Calculated properties

According to CHGNet 0.3.0 (machine-learned potential), Y2S3 (space group Fddd, no. 70) (+1% equibiaxial strain in (001)) has an E_strained − E_unstrained of 1.017 meV atom⁻¹ and an avg. in-plane stress (+ = tension) of 0.590 GPa.
According to DFT-PBEsol, MgBi4O8 (space group P-1) has a direction-averaged hole mass mh (harmonic mean) of 1.139 m₀ and a median optical transition energy E_med of 4.208 eV.
According to DFT-r2SCAN, ZrB12 (space group Fm-3m, no. 225) (+1% equibiaxial strain in (001)) has an atomic volume of 7.9 Å³ per atom. When unstrained ZrB12 (Fm-3m) is measured, the volume is 7.82 Å³/atom (293 K, diffraction).
At the DFT-PBEsol level, V4Co (space group Fmmm, no. 69) (at 12 GPa) shows an atomic volume of 11.7 Å³ per atom.
According to rev-vdW-DF2, SnIn4Se7 (space group P-3m1, no. 164) has an E_form of -0.48 eV per atom.
At the DFT-PBEsol level, Rb2FeSe2O6 (space group R-3m, no. 166) shows a volumetric mass density of 4.608 g/cc, an average nearest-neighbor distance of 1.975 Å, a unit-cell parameter a of 5.592 Å, a c of 19.19 Å and a Rb-site bond length averaged over the 3 nearest neighbours of 2.907 Å.
According to vdW-DF3-opt2, TaAgCu (space group P4/nmm, no. 129) (-1.5% axial strain in the [100] direction) has a mean density of states in a window of roughly ±0.2 eV centred on EF of 0.395 states/eV per atom.
At the DFT-HSE06 level, Ag2Cd2InGa (space group Pm, no. 6) (+3.6% equibiaxial strain in (001)) (remark: doubtful: it relaxed to a cell whose proportions differ from the given one's by over 8%) shows a mean density of states in a window of roughly ±0.2 eV centred on EF of 0.307 states/eV per atom, an E_strained − E_unstrained of 16.10 meV atom⁻¹ and an avg. in-plane stress (+ = tension) of 3.111 GPa.
At the DFT (LDA) level, MgIn2Se2Te2 (space group C2, no. 5) (remark: doubtful: it includes the strain energy of another functional's geometry) shows an E_form of -0.55 eV per atom.
According to rSCAN, Sn6Ge5Si (space group P3m1, no. 156) (remark: doubtful: it includes the strain energy of another functional's geometry) has an E_form of 0.13 eV per atom.
According to HSE12s, Hf2Fe2RhPdAl2 (space group P-4m2, no. 115) (remark: doubtful: the run may have ended in a false, metastable or unconverged electronic or spin state) has a net spin moment of 0.12 μB per atom.
According to DFT-PBEsol, Bi2Te3O10 (space group C2/c, no. 15) ((001) biaxial strain, ε∥ = -2.25%, ε⊥ = 0) has a direction-averaged hole mass mh (harmonic mean) of 1.341 m₀, an E_strained − E_unstrained of 5.100 meV atom⁻¹ and an avg. in-plane stress (+ = tension) of -2.108 GPa.
According to DFT-r2SCAN, IrPtNi2Al4 (space group I4mm, no. 107) (+1.5% axial strain in the [110] direction) has a mean density of states in a window of roughly ±0.2 eV centred on EF of 0.444 states/eV per atom, an E_strained − E_unstrained of 0.701 meV atom⁻¹ and a uniaxial normal stress (compression negative) of 0.992 GPa.
At the HISS level, ScSb (space group P63/mmc) (started as NiAs type) shows a mean density of states in a window of roughly ±0.2 eV centred on EF of 0.113 states/eV per atom, a VRH shear modulus G of 46.41 GPa, a Young's modulus E in the Hill approximation of 115.0 GPa, an energy relative to the rock-salt phase of -11.33 meV atom⁻¹, a Poisson's ratio from the Hill-averaged bulk and shear moduli of 0.239 and an isotropic aggregate VP of 5.026 km s⁻¹.
At the r²SCAN+rVV10 level, TaSn2PtS8 (space group P2/m) (-0.5% biaxial strain in the (001) plane) shows a longest Sn bond length in the first coordination shell of 2.550 Å and a lattice strain perpendicular to the (001) planes of 0.467 %.
At the DFT-PBEsol level, delafossite AgAlO2 (space group R-3m, no. 166) shows an electron effective mass of 0.50 m₀.
At the DFT-HSE06 level, ScTaO4 (space group P2_1, no. 4) ([100], [010] shear strain component = +1.5%) shows a theoretical bandgap energy of 4.67 eV.
According to PET-MAD-S 1.6 (machine-learned potential), Tl2SiS3 (space group C2/m, no. 12) has an E_form of -0.73 eV per atom.
According to r²SCAN+D4, C12H10Se2 (space group P2_1/c, no. 14) has an atomic volume of 11.7 Å³ per atom.
At the DFT-PBEsol level, Zr4Te3Se5 (space group Pm, no. 6) shows a mean density of states in a window of roughly ±0.4 eV centred on EF of 0.244 states/eV per atom.
According to DFT-PBEsol, In6O3N2 (space group C2/m, no. 12) has an E_form of -0.41 eV per atom.
At the PET-OMat-S (machine-learned potential) level, Ce2S2Te (space group P-3m1, no. 164) shows a C44 of 27.01 GPa, a Poisson's ratio from the Hill-averaged bulk and shear moduli of 0.309, an isotropic aggregate VP of 3.778 km s⁻¹, an aggregate shear-wave velocity VS of 1.987 km s⁻¹ and an elastic-constant Debye temperature TD of 213.7 K.
At the rVV10 level, InGaCuO4 (space group R3m, no. 160) (remark: doubtful: it includes the strain energy of another functional's geometry) shows an E_form of -1.46 eV per atom.
At the SOGGA level, RuAg2O2F4 (space group C2/m, no. 12) shows an optical absorption threshold at 10 per micron of 0.867 eV, a reflectance at 589 nm of 47.29 %, a 589 nm refractive index of 1.948, an optical extinction coefficient at a wavelength of 589 nm of 2.468, a 193 nm refractive index of 1.503 and an optical extinction coefficient at a wavelength of 193 nm of 0.746.
According to DFT-HSE06, Na2ScAsSe2S2 (space group P2/m, no. 10) has an E_form of -1.16 eV per atom.
According to DFT-HSE06, YF3 (space group P6_3/mmc, no. 194) (remark: doubtful: it includes the strain energy of another functional's geometry) has an E_form of -4.26 eV per atom. As measured, YF3 (orthorhombic, Pnma) has a formation enthalpy of -410.7 kcal/mol (298 K).
At the DFT-PBEsol level, Pb4MgS5 (space group I4) shows an electron effective mass of 0.22 m₀.
According to r²SCANh, AuGaCl4 (space group I-4, no. 82) has an atomic volume of 27.7 Å³ per atom.
According to rev-vdW-DF2, CSe2 (space group Pnma, no. 62) has a theoretical bandgap energy of 1.83 eV.
At the DFT (LDA) level, Ta2NbGe2 (space group P4/mbm) shows a mean density of states in a window of roughly ±0.2 eV centred on EF of 0.621 states/eV per atom.
According to DFT-PBEsol, Zr5Al2C2N (space group R-3m) has a theoretical bandgap energy of 0.00 eV.
At the DFT (LDA) level, P (space group P4_2/mnm, no. 136) (remark: doubtful: it includes the strain energy of another functional's geometry) shows a structural energy difference relative to the Pa-3 form of -607.9 meV atom⁻¹.